HSE06@PBE run on Ga2Te3 [Cc] finished: calculated smallest direct gap = 1.201 eV
HSE06@PBE run on MoSeTe [P3m1], sheet, 3 layers finished: calculated smallest direct gap = 1.801 eV
HSE06 hybrid DFT run on Li2ScInO4(100) surface [I-4m2], film thickness 4.2 Å finished: calculated smallest direct gap = 4.104 eV
HSE06@PBE run on rutile MgF2 [P42/mnm] finished: calculated smallest direct gap = 9.342 eV [observed: band gap = 12.4 eV (reflectance)]
PBE0@PBE run on hexagonal La2O2S [P-3m1] finished: calculated smallest direct gap = 5.525 eV
HSE06@PBE run on wurtzite MgTe(11-20) surface [P63mc], film thickness 11.5 Å finished: calculated smallest direct gap = 3.345 eV [observed: bulk MgTe (β, wurtzite, P63mc): band gap = 3.49 eV (direct)]
HSE06@PBE run on ordered MoS0.5Te1.5 [Pmc21], 2D form, 1-layer-thick film finished: calculated smallest direct gap = 1.705 eV
HSE06@PBE run on SnSi5 [Imm2] finished: calculated smallest direct gap = 1.132 eV
optB86b-vdW run on CaGaGeH(11-20) surface [P3m1], film thickness 8.3 Å finished: calculated smallest direct gap = 0.769 eV
HSE06 hybrid DFT run on paratellurite (TeO2), (001) face, film thickness 5.6 Å finished: calculated smallest direct gap = 2.369 eV [observed: bulk TeO2 (alpha-TeO2 (paratellurite), P41212): smallest direct gap = 3.79 eV (powder, diffuse reflectance spectroscopy)]
PBE+D3 run on Ca2PbO4(010) surface [Pbam], film thickness 9.9 Å finished: calculated smallest direct gap = 1.720 eV
PBE0@PBE run on cubic GaN(110) surface, film thickness 8.0 Å finished: calculated smallest direct gap = 3.317 eV [observed: bulk GaN (zincblende, F-43m): band gap = 3.3 eV (0 K)]
DFT-LDA run on cristobalite SiO2(100) surface [P41212], film thickness 5.0 Å finished: calculated smallest direct gap = 5.586 eV [observed: bulk SiO2 (P42/mnm): optical gap = 8.75 eV (single crystal, 290 K, optical absorption threshold)]
DFT-LDA run on ordered Sc0.5Al0.5N(110) surface [P4/mmm], film thickness 4.3 Å finished: calculated smallest direct gap = 1.174 eV
DFT (PBEsol) run on YTaO4 [P21/c] finished: calculated smallest direct gap = 2.782 eV [observed: YTaO4 (C2/c): optical gap = 5.0 eV (single crystal, absorption edge from Tauc plots of polarized transmittance)]
GLLB-SC run on SrCdZnAs2 [P3m1], (11-20) surface, 4.3 Å film finished: calculated smallest direct gap = 2.286 eV